First-principles data

AgBC4PN3 (R3m) (+2.4% uniaxial strain along [11-20]) was studied in GGA-PBEsol, where its average volume per atom equals 20 A^3/atom.

Within optPBE-vdW, TiSb₃P (Pm) is found to have an average volume per atom of 25 A^3/atom.

Within HSE06, Na₄GaCl₅ (C2/m) (biaxially strained by -1% in the (001) plane) is found to have an average volume per atom of 23 A^3/atom.

Within SevenNet-l3i5 (machine-learned potential), Ba7Bi3N2 (I4/mmm) is found to have an average volume per atom of 38 A^3/atom.

Within PET-OMat-S (machine-learned potential), Pt₂Al₃ (P6₃/mmc) (at p = 6 GPa) is found to have an average volume per atom of 17 A^3/atom.

CaTiF6 (Fm-3m) was studied in r²SCAN, where its average volume per atom equals 18 A^3/atom. Measurements on CaTiF6 (R-3m) find a volume of 16.99 Å³/atom (diffraction).

Within r²SCAN, NbZn₂ (I4/mmm) is found to have an average volume per atom of 15 A^3/atom. In experiments on NbZn2 (P63/mmc), the volume is 15.02 Å³/atom (diffraction).

BaScAgTe3 (Cmcm) was studied in PET-OMAD-S (machine-learned potential), where its average volume per atom equals 29 A^3/atom.